Simulation summary

At the r²SCAN level, InGa5BAs7 (space group R3m) (uniaxial [0001] strain of -3%) shows an energy relative to the unstrained cell of 9.738 meV/atom and a uniaxial stress, positive in tension of -4.651 GPa.

According to PET-OMat-S (machine-learned potential), V2Pd (space group P4/nmm) (under 4 GPa pressure) has a lowest optical phonon at the zone centre (negative if imaginary) of 88.34 cm⁻¹.

At the PET-MAD-S 1.6 (machine-learned potential) level, Hf3NbCN3 (space group Immm) shows a bulk modulus of 226 GPa.

According to PET-OMat-S (machine-learned potential), Zr3Ir6FeCo2 (space group C2/m) (remark: not the ground state) has a volume of 15 Å³ per atom.

According to PBEsol, ZrGe4SiN8 (space group R3m) has an energy of formation of -0.4 eV per atom.

According to PBEsol, LiYS2 (space group P-3m1) has a static permittivity of 21.

According to r²SCAN, GaAl2As3 (space group P31m) (same cell size and shape as GaAl2P3) has a computed smallest direct gap of 2.090 eV.

According to PET-OMat-S (machine-learned potential), Cu2NiSiS3Te (space group Cm) (remark: without LO-TO splitting) has a top optical phonon of 447 cm⁻¹.

According to r²SCAN, stishovite (silica) has a volume of 8 Å³ per atom. In the lab, it shows a volume of 7.75 Å³/atom (diffraction).

According to vdW-DF3-opt2, AlYGaSn (space group Pmmm) has a mean Fermi velocity of 6.866 10⁵ m/s.

According to LDA, beryllium hydride (BeH2) (space group I-42d) has a volume of 7 Å³ per atom. In the lab, BeH2 (Ibam) shows a volume of 8.09 Å³/atom (diffraction).

According to MACE-MPA-0 (machine-learned potential), K2SrCd2S4 (space group C2/m) has a volume of 29 Å³ per atom.

According to LDA, lanthanum cobaltite (LaCoO3) (space group Imma) has a density of states within about 0.2 eV of the Fermi level of 0.593 states/eV per atom.

According to r²SCAN, Cu2CdHfSe2Te2 (space group Fmm2) (-0.5% equibiaxial strain in (001)) (remark: doubtful) has a static permittivity of 12.

According to SevenNet-l3i5 (machine-learned potential), TaRh2 (space group Cmcm) (-2.4% biaxial strain in the (010) plane) has a lowest optical phonon at the zone centre (negative if imaginary) of 46.40 cm⁻¹.

According to PET-OMAD-S (machine-learned potential), Al3N2As (space group P63mc) (remark: without LO-TO splitting) has a top optical phonon of 693 cm⁻¹.